According to r2SCAN, Reuss's bound at 300 K, Hf<sub>2</sub>Si (space group I4/mcm) has a B<sub>R</sub> (300 K, r2SCAN) of 144.0 GPa. Experimentally, CsSmGeSe4 (P212121) has a band gap of 2.2 eV. At the hybrid DFT (HSE06) level, CsSmGeSe<sub>4</sub> (space group P2<sub>1</sub>2<sub>1</sub>2<sub>1</sub>) (remark: 4f levels left out) shows a calculated smallest direct gap of 2.63 eV. According to isotropic Eliashberg theory in PBEsol, Zr<sub>3</sub>Co<sub>3</sub>In (space group Cmcm) has an isotropic Eliashberg T<sub>c</sub> of 0.9 K. At the DFT (r2SCAN) level, YIrGe<sub>2</sub> (space group Immm) shows an atomic volume of 18.9 A^3/atom. According to r2SCAN with the coupling to phonons, Na3Ag3Ga8 (space group Immm) has a linear specific heat coefficient at the r2SCAN level of 14.53 mJ/(mol K²). As measured, SeO2 (selenolite, P42/mbc) has a density of 4.16 g/cm³ (calculated from X-ray cell). At the r2SCAN+rVV10 level, γ-SeO2 (space group Pmc21) shows a crystallographic density D<sub>x</sub> of 4.42 g cm⁻³, a signed distance to the hull of all other phases (positive above) of -193 meV per atom and an atomisation energy per atom of 3.55 eV/atom. According to DFT (r2SCAN), Ni<sub>7</sub>Ge<sub>3</sub> (space group C2/m) has a calculated band gap of 0.00 eV. According to DFT (r2SCAN), rock-salt GdTe has a maximum local moment m<sub>max</sub> of 7.15 μB, a magnetic polarization J of 0.00 T, a magnitude of the spin polarization at the Fermi level of 0.00 % and an E(lowest non-FM order) − E(FM) of -55.1 meV per magnetic atom. According to DFT (PBEsol), Ag<sub>3</sub>O (space group P-31m) has a G-modulus of 33 GPa and an E-modulus of 90 GPa. According to r2SCANh, of the electrons alone, at long wavelengths, Sc<sub>2</sub>HgO<sub>4</sub> (space group No. 12) has a double refraction of 0.128 and a refractive index n of 2.189. At the r2SCAN with independent particles and HSE06's gap level, KSr2TaO5 (space group Immm) shows an Abbe value of 33.6. At the DFT (r2SCAN) level, Ti<sub>4</sub>CuO<sub>2</sub> (space group Cmcm) shows an Allen-Dynes logarithmic average frequency ω<sub>ln</sub> calculated with the r2SCAN functional of 20.4 meV, a λ<sub>L</sub> (clean limit, r2SCAN) of 82 nm, a clean-limit coherence length (r2SCAN) of 66 nm, a superconducting gap variation over the Fermi surface (r2SCAN) of 57 % and a λ<sub>ep</sub>⟨(ħω)²⟩ with the r²SCAN functional of 494 meV². Experiment gives InAs (F-43m) a work function of 4.55 eV (300 K, photoelectric emission). At the DFT (r2SCAN) level, the (210) surface of rock-salt InAs (space group Fm-3m) shows a workfunction of 4.59 eV. According to DFT (r2SCAN), the (311) facet of VPd<sub>6</sub>Al (space group Fm-3m) has a γ<sub>surf</sub> of 1.79 J/m2. According to DFT (r2SCAN), the (101) facet of TaNb<sub>4</sub>Ge<sub>3</sub> (space group I4/mcm) has a workfunction of 4.07 eV. According to hybrid DFT (HSE06), Mg<sub>3</sub>Ga<sub>2</sub>P<sub>4</sub> (space group C2/c) has a calculated band gap of 1.34 eV.